DFT results

When CsCl-type CoFe (-3.6% equibiaxial strain in (001)) is calculated with MEAM (force field), the mean atomic volume is 11.6 Å^3/atom. In experiments on unstrained CoFe (Pm-3m), the volume is 11.66 Å³/atom (diffraction).
We ran MACE-MPA-0 (machine-learned potential) on MgZn₄S₅ (magnesium zinc sulfide) (I4̄m2, tetragonal) and found that its mean atomic volume is 20.8 Å^3/atom.